First-principles data

zinc germanium dinitride (space group P-6m2)
functional: rev-vdW-DF2
volume: 13.1 Å^3/atom
measured: ZnGeN2 (Pna21): volume = 11.40 Å³/atom (diffraction)